ordered SnSSe0.5Te0.5 (#156), neutral Sn vacancy (V_Sn) (next to 3 Se and 3 Te), 24-atom supercell, -0.75% in-plane biaxial strain, (0001)-oriented in the ordered crystal's frame
functional: PBE+D3(BJ)
near-Fermi-level density of states (DOS, window half-width ≈ 0.4 eV): 0.253 states/eV per atom

As2Se3 (P21/c), sheet, 1 layer
functional: DFT-LDA
calculated smallest valence-to-conduction band gap at the same k-point: 1.581 eV
experimental value: bulk As2Se3 (phase not stated): smallest direct gap = 2.2 eV (single crystal, optical absorption and photoconduction)

ordered Al1.75In0.25NP (#8)
functional: HSE06 hybrid DFT
remark: doubtful: it includes the strain energy of another functional's geometry
enthalpy of mixing ΔH_mix from the Pmc21 end members In2NP and Al2NP: 40.02 meV atom⁻¹

thorium dodecaboride (ThB12) (#225)
functional: SevenNet-0 (machine-learned potential)
atomic volume: 8.5 Å³ per atom

wurtzite AlN (P63mc), (10-10) surface, 8.1 Å film
functional: HSE06@PBE
calculated E_gap: 3.84 eV
experimental value: bulk AlN (adamantine, P63mc): band gap = 6.2 eV (300 K)

Ge3 Si2 Sn1 (#8), (010) face, 8.1 Å thick hydrogen-passivated film
functional: HSE06 hybrid DFT
calculated smallest valence-to-conduction band gap at the same k-point: 1.830 eV

epsilon-indium monoselenide, sheet, N = 2 layers
functional: PBE0@PBE
calculated smallest valence-to-conduction band gap at the same k-point: 2.292 eV
experimental value: InSe (P-6m2): optical gap = 1.9 eV (film, 2 layers, 300 K, photoluminescence)

hexagonal zinc telluride (#186)
functional: RPBE+D3
remark: doubtful: it includes the strain energy of another functional's geometry
ΔHf: -0.40 eV/atom
experimental value: ZnTe (F-43m): formation enthalpy = -117.6 kJ/mol

Al2NP (P3m1), (11-20) surface, 8.7 Å film
functional: HSE06 hybrid DFT
electron affinity: 3.59 eV

ThCr2Si2-type BaRh2As2 (#139), (101) face, d_slab = 3.8 Å
functional: r2SCAN meta-GGA
remark: doubtful: it includes the strain energy of another functional's geometry
surface energy per unit area: 1.01 J m-2

Fe2 Pd1 Pt1 (#47), (110) face, d_slab = 6.5 Å
functional: vdW-DF
calculated E_gap: 0.00 eV

ZrSiC2 (P3m1), (11-20) surface, 5.0 Å film
functional: r2SCAN+SOC
remark: doubtful: it includes the strain energy of another functional's geometry
surface energy per unit area: 1.72 J m-2

HfGeO4 (Ima2)
functional: DFT (PBE)
atomic volume: 27.1 Å³ per atom
experimental value: HfGeO4 (I41/a): volume = 10.34 Å³/atom (diffraction)

Cr1 Ge1 Te3 (#148), sheet, 1-layer-thick film
functional: LDA+U
ionization potential: 5.06 eV

body-centered cubic molybdenum
functional: DFT-LDA
near-Fermi-level density of states (DOS, window half-width ≈ 0.4 eV): 0.682 states/eV per atom
VRH shear modulus G: 129.1 GPa
VRH-averaged elastic modulus E: 338.9 GPa
elastic tensor component C11: 527.3 GPa
elastic tensor component C12: 189.2 GPa
elastic tensor component C44: 107.7 GPa
experimental value: shear modulus = 120 GPa (polycrystal, arc-cast), Young's modulus = 329 GPa (wire), C11 = 460 GPa (single crystal, 293 K, ultrasonic), C12 = 176 GPa (single crystal, 293 K, ultrasonic), C44 = 109 GPa (body-centered cubic, quoted earlier experiment)

Ni2 Si2 Y1 (#139), (100) face, d_slab = 7.9 Å
functional: DFT (PBE)
work function: 4.19 eV